PET-OMAD-S (machine-learned potential) predicts that H₂TiWO₆ (R3, no. 146) has a lowest optical phonon frequency at Γ (imaginary shown as negative) of -1410 cm^-1.
As measured, ScPO4 (I41/amd) has a band gap of 7.2 eV. HSE06 hybrid DFT gives zircon-type ScPO4 (I41/amd) a calculated band gap of 6.8 eV.
rev-vdW-DF2 gives WMo₃SeTe₇ (Pm, no. 6) (under biaxial strain of +2.4% in the (001) plane) an average volume per atom of 26 Å3/atom.
GGA-PBE gives MnFe₂Co (Pmmm, no. 47) (uniaxial strain ε = -2.25% along [100]) a unit-cell parameter a of 2.752 Å, a b of 4.050 Å, a lattice parameter c of 4.058 Å, a density of 8.282 g/cm^3, a mean distance to the closest neighbouring atom of 2.448 Å and a shortest Mn nearest-neighbour distance of 2.448 Å.
r2SCAN meta-GGA predicts that potassium arsenide (P6₃/mmc, no. 194) has a calculated band gap of 0.6 eV.
GLLB-SC gives AlBN₂ (P-3m1, no. 164) a calculated min. direct gap of 4.694 eV.
Experimentally, AgAsSe2 (R-3m) at ambient pressure has a volume of 22.54 Å³/atom (diffraction). GGA-PBEsol gives AgAsSe₂ (R-3m, no. 166) (P = 0.5 GPa) an average volume per atom of 20 Å3/atom.
GGA-PBEsol gives Ti₂V₂CN (C2/m, no. 12) (under biaxial strain of +0.5% in the (001) plane) a D(E) averaged from about 0.4 eV below to about 0.4 eV above EF of 0.626 states/eV per atom, a strain energy Es of 0.824 meV per atom and a mean in-plane stress σ∥ (positive = tensile) of 2.385 GPa.
PET-OMat-S (machine-learned potential) gives 6H-zinc sulfide (-4.5% biaxial strain parallel to (0001), zero out-of-plane strain) a strain energy Es of 47.53 meV per atom and a mean in-plane stress σ∥ (positive = tensile) of -9.147 GPa.
GW (G₀W₀@PBE) gives PbSnMoO6 (P312) a calculated band gap of 2.0 eV.
GGA-PBE predicts that orthorhombic lanthanum tantalate (remark: doubtful: it includes the strain energy of another functional's geometry) has an E_f of -3.2 eV atom⁻¹.
r2SCAN meta-GGA predicts that MnFe₃ (R-3m, no. 166) has a magnetic moment of 2.0 μB/atom.
In experiments on unstrained LiInSe2 (orthorhombic, Pna21), the static permittivity is 8.5. GGA-PBEsol predicts that LiInSe2 (Pna21) (-2% biaxial strain in the (010) plane) has a total (electronic + ionic) dielectric constant of 9.
GGA-PBEsol predicts that MoNbS₃Se (Pm, no. 6) has a D(E) averaged from about 0.2 eV below to about 0.2 eV above EF of 0.488 states/eV per atom.
r2SCAN meta-GGA predicts that beta-quartz silica (uniaxial strain ε = +1% along [0001]) has an avg. transverse strain εT of -0.414 %.
GGA-PBEsol predicts that Cu₃In₄ (I4/mmm, no. 139) (under biaxial strain of +1.5% in the (100) plane) has an average volume per atom of 19 Å3/atom.
HSEsol gives an atomically thin sheet of titanium tribromide a magnetic moment of 0.2 μB/atom.
PET-MAD-S 1.6 (machine-learned potential) gives InVC₂ (P3m1, no. 156) (uniaxial strain ε = +1% along [0001]) a strain energy Es of 0.673 meV per atom and a uniaxial tensile stress (negative in compression) of 1.626 GPa.
DFT-LDA gives LaNiSi (I41md) (-1% biaxial strain in the (001) plane) an average volume per atom of 19 Å3/atom.
r2SCAN meta-GGA predicts that Hf4WSi5 (R-3m) (at 3 GPa) (remark: doubtful) has a D(E) averaged from about 0.2 eV below to about 0.2 eV above EF of 0.218 states/eV per atom.
GGA-PBE gives TaCoAl₂ (I4/mmm, no. 139) (remark: not the ground state) a D(E) averaged from about 0.2 eV below to about 0.2 eV above EF of 0.985 states/eV per atom, an average Fermi velocity of 2.729 10⁵ m/s, a spin polarization P close to the Fermi level of -17.18 % and a largest on-site spin moment of 0.398 Bohr magnetons.
DFT-LDA predicts that BaSrHf2O6 (P4/mmm) (remark: doubtful) has a hole effective mass (harmonic mean over directions) of 1.191 m₀.
DFT-LDA predicts that MoVS₂Se₂ (P-6m2, no. 187) has a calculated band gap of 0.0 eV.
revPBE predicts that HfWO₅ (I4mm, no. 107) has a calculated min. direct gap of 1.518 eV.